Task: estimate the PBE0 result for NaI (Fm-3m) (remark: without LO-TO splitting).
Answer: highest optical phonon frequency at Γ 108 1/cm
Experimentally, NaI (Fm-3m) has a highest zone-centre phonon of 115 cm⁻¹ (film, far-infrared transmission).